Compound	Space group	System	Theory	Remark	Result	experimental value
orthorhombic ordered PbTe0.5Se0.5	Pmc2_1	-	rVV10	-	computed band gap 0.45 eV	PbTe0.5Se0.5 (alloy, Fm-3m): band gap 0.3 eV (300 K, optical gap)
monoclinic Ta2W3	C2/m	-	DFT-PBEsol	-	density 18.56 g/cm³; mean distance to the nearest neighbour 2.748 Å; lattice constant a 13.16 Å; lattice constant b 4.507 Å; lattice constant c 2.784 Å; β of the conventional cell 98.28 °	-
trigonal CoIr2Ru3	P-3m1	uniaxially strained by +1.5% along [0001], zero transverse strain	PW91	-	density of states within about 0.2 eV of the Fermi level 1.075 states/eV per atom; spin polarisation near the Fermi level -10.20 %; largest spin moment on one atom 1.404 μB	-
orthorhombic As2In7P5	Imm2	Imm2 configuration, 43% heteroatomic pairs	PBE+D3	-	formation energy -0.25 eV per atom	-
orthorhombic zirconium silicate (ZrSiO4)	Cmmm	-	DFT-r2SCAN	-	electron effective mass 0.62 electron masses	-
cubic titanium dioxide (TiO2)	Fd-3m	-	LAK	-	volume 24.8 Å³ per atom	TiO2 (P42/mnm): volume 10.39 Å³/atom (300 K, diffraction)
tetragonal Co3Fe13	P4/mmm	-	AM05	doubtful: it includes the strain energy of another functional's geometry	formation energy -0.01 eV per atom	-
Pd4GeSi	P-6	-	MACE-MPA-0 (machine-learned potential)	-	formation energy -0.63 eV per atom	-
monoclinic SSn3Te7W	Pm	constrained to the WMo3STe7 lattice	r²SCAN+rVV10	-	mean distance to the nearest neighbour 2.769 Å; mean distance from the Sn site to its 8 nearest neighbours 3.057 Å	-
trigonal Al4As5Ga2P	P3m1	-	DFT-PBEsol	-	bulk modulus 74 GPa	-
tetragonal O6SrZr3	P4/mmm	-	DFT-r2SCAN	-	density of states within about 0.2 eV of the Fermi level 0.531 states/eV per atom	-
orthorhombic ordered Ge0.25Si0.75O2	Cmmm	(001) in-plane biaxial strain of -1.5%	GLLB-SC	-	electron effective mass 0.48 electron masses	-
orthorhombic Si4TaTi	Amm2	-	DFT-PBEsol	-	volume 14.3 Å³ per atom	-
monoclinic ordered Ge0.125Si0.875	Pm	shear strain of +4.5% between the [010] and [100] directions	DFT-r2SCAN	-	energy relative to the unstrained cell 6.830 meV/atom; shear stress 2.379 GPa	-
trigonal AuBBrN	P3m1	constrained to the AuBNCl lattice	rev-vdW-DF2	doubtful	density of states within about 0.2 eV of the Fermi level 0.259 states/eV per atom	-
rhombohedral MoNa2O6Re	R-3	-	DFT-PBE	-	formation energy -1.87 eV per atom	-
monoclinic AlGa2InO6	Cm	-	DFT-PBE	-	hole mass (harmonic mean over directions) 5.629 m_e; shear modulus (Hill average) 43.34 GPa; Young's modulus (Hill average) 117.5 GPa; Poisson's ratio (Hill average) 0.355; longitudinal speed of sound in a polycrystal 5.972 km/s	-
tetragonal AuCs2I6P	P4/mmm	-	MACE-MPA-0 (machine-learned potential)	-	bulk modulus 17 GPa	-
tetragonal HfS8TiZr2	P-42m	-	DFT-PBE	without LO-TO splitting	highest zone-center phonon 372 cm⁻¹	-
hexagonal lanthanum oxide	-	-	revPBE	-	computed smallest direct gap 4.046 eV	La2O3 (C-form, Ia-3): optical gap 5.6 eV (film, onset of strong absorption, UV absorption edge)
tetragonal AlLa2O6Sc	P4/mmm	-	MACE-MPA-0 (machine-learned potential)	-	lowest optical phonon at the zone centre (negative if imaginary) -94.86 cm⁻¹	-
trigonal ordered In0.5Al0.5Sb	P3m1	under uniaxial strain of -0.75% in the [11-20] direction	DFT-r2SCAN	-	lowest optical phonon at the zone centre (negative if imaginary) 39.57 cm⁻¹	-
nevskite (bismuth monoselenide)	P-3m1	(0001) in-plane biaxial strain of +0.5%	PET-OMAD-S+D3(BJ) (machine-learned potential)	-	energy relative to the unstrained cell 0.183 meV/atom; mean in-plane stress, positive in tension 0.176 GPa	-
monoclinic GeO2Pb	Cm	pressurized to 0.5 GPa	rev-vdW-DF2	-	volume 17.2 Å³ per atom	-